DFT results

At the GGA-PBEsol level, KLaTi2O6 (#25) shows an average volume per atom of 11.9 A^3/atom.
According to GGA-PBEsol, Mo6Cu7 (#166) (+3% (0001) biaxial strain) has an average volume per atom of 13.5 A^3/atom.
Experiment gives Si3N4 (beta, P63/m) a highest zone-centre phonon of 1045 cm⁻¹ (ceramic, 300 K, micro-Raman). According to WC, willemite-II silicon nitride (remark: without LO-TO splitting) has a maximum zone-center phonon frequency (no LO-TO splitting) of 922 cm^-1.
At the r²SCAN level, ordered HgSe0.8Te0.2 (#119) shows a lattice parameter a of 4.450 Å, a unit cell dimension c of 31.13 Å, a volumetric mass density of 7.792 g/cm^3 and a mean distance to the closest neighbouring atom of 2.703 Å.
Experiment gives unstrained CaF2 (fluorite, Fm-3m) a smallest direct gap of 11.7 eV (single crystal, Γ15-Γ1 interband transition, above exciton peak, reflection spectra). According to GW (G0W0 from PBEsol), calcium fluoride (CaF2) (#136) (+3.6% biaxial strain parallel to (001), zero out-of-plane strain) has a calculated direct band gap of 10.09 eV.
According to HSE06@PBE, ordered Ge0.75Si0.25 (#160) has a calculated direct band gap of 0.779 eV.
At the PET-OMat-S (machine-learned potential) level, Mn3WP2As2 (#6) (+3.6% (001) biaxial strain) shows an average volume per atom of 14.7 A^3/atom.
At the HSE06@PBE level, a sheet of Bi2Sb4Te9 (-2% biaxial strain in its plane) shows a conduction band minimum below the vacuum level of 3.89 eV.